Task: estimate the GGA-PBEsol result for T2-Al2MgC2 (P-3m1, no. 164) (at 4 GPa).
Answer: mean electron mass 0.35 electron masses

Task: estimate the GGA-PBEsol result for AuCsBr3 (I4/mmm, no. 139) (on the lattice of CsAuI3).
Answer: mean electron mass 0.42 electron masses

Q: What does PBEsol+D3 give for cesium silver antimony chloride double perovskite (Fm-3m, no. 225) (+3.6% biaxial strain in the (111) plane)?
A: The mean electron mass is 0.35 electron masses.

Measurements on CdSe (F-43m) find an electron mass of 0.119 m_e (film, doped, 10.5 nm, 4.2 K, cyclotron resonance).
Q: What does GGA-PBEsol give for cubic cadmium selenide (F-43m, no. 216)?
A: The mean electron mass is 0.05 electron masses.

Task: estimate the GGA-PBEsol result for B1 calcium sulfide (-1.5% biaxial strain in the (001) plane) (remark: doubtful).
Answer: mean electron mass 0.39 electron masses

Task: estimate the r2SCAN+SOC result for GaB2N2P (P3m1, no. 156).
Answer: mean electron mass 0.41 electron masses

Q: What does r²SCAN give for In2ScAlN4 (I-4m2, no. 119)?
A: The mean electron mass is 0.18 electron masses.

Measurements on unstrained CdTe (F-43m) find an electron mass of 0.098 m_e.
Q: What does revTPSS give for zinc-blende CdTe (F-43m) (-1% uniaxial strain along [111])?
A: The mean electron mass is 0.07 electron masses.

Q: What does LDA (VWN) give for Al2GaN3 (P3m1, no. 156) (remark: doubtful)?
A: The mean electron mass is 0.26 electron masses.

Task: estimate the GGA-PBE result for periclase (magnesium oxide) (-2.4% biaxial strain in the (111) plane).
Answer: mean electron mass 0.34 electron masses

Task: estimate the GGA-PBE result for zircon-type hafnium silicate (at 3 GPa) (remark: doubtful).
Answer: mean electron mass 3.62 electron masses

Task: estimate the GGA-PBEsol result for half-Heusler titanium cobalt antimonide.
Answer: mean electron mass 2.03 electron masses

Q: What does PBE+D3(BJ) give for cubic strontium fluoride?
A: The mean electron mass is 0.51 electron masses.

Task: estimate the GGA-PBE result for PbCdF4 (P4/mmm, no. 123).
Answer: mean electron mass 0.50 electron masses

Task: estimate the PBE+D4 result for NaInO2 (R-3m) (-1.5% uniaxial strain along [0001]).
Answer: mean electron mass 0.27 electron masses

When ZnO (wurtzite, P63mc) at ambient pressure is measured, the electron mass is 0.27 m_e.
Q: What does GLLB-SC give for wurtzite ZnO (P63mc) (at 4 GPa)?
A: The mean electron mass is 0.24 electron masses.

Task: estimate the GGA-PBEsol result for rock-salt NaF (Fm-3m).
Answer: mean electron mass 0.56 electron masses

Q: What does GGA-PBE give for BiNaSe2 (R-3m, no. 166) (on the lattice of NaInSe2)?
A: The mean electron mass is 0.17 electron masses.

Q: What does BLYP+D3(BJ) give for Na3As-type sodium antimonide?
A: The mean electron mass is 0.10 electron masses.

Task: estimate the r²SCAN result for potassium telluride (Fm-3m, no. 225) (-1% uniaxial strain along [001]).
Answer: mean electron mass 0.32 electron masses

Task: estimate the r²SCAN result for layered lithium cobalt oxide (at 5 GPa).
Answer: mean electron mass 1.64 electron masses

Task: estimate the GGA-PBEsol result for BeCd2Se3 (I-4m2, no. 119).
Answer: mean electron mass 0.11 electron masses

Q: What does r²SCAN give for HfSiC2 (P3m1, no. 156)?
A: The mean electron mass is 0.32 electron masses.

Task: estimate the GLLB-SC result for rock-salt barium sulfide (Fm-3m, no. 225) (+2% biaxial strain in the (001) plane, other dimensions held) (remark: doubtful).
Answer: mean electron mass 0.47 electron masses